compound  space group  case  theory  remark  highest optical phonon frequency at Γ [1/cm]  experiment
In₄GaNAs₄  #119  -  PET-OMAD-S (machine-learned potential)  without LO-TO splitting  391  -
ordered Si₀.₅Ge₀.₅  #194  uniaxial [112̄0] strain of +2.4%, laterally clamped  GGA-PBEsol  without LO-TO splitting  464  Si0.5Ge0.5 (diamond-type random alloy, Fd-3m): highest zone-centre phonon 490 cm⁻¹ (film, 300 K, Raman scattering)
CsPbBr2I  P4/mmm  +0.8% biaxial strain in the (100) plane  PET-OMat-S (machine-learned potential)  without LO-TO splitting  69  -
CdZnO2  P3m1  +1.2% biaxial strain in the (0001) plane  GGA-PBE  without LO-TO splitting  511  -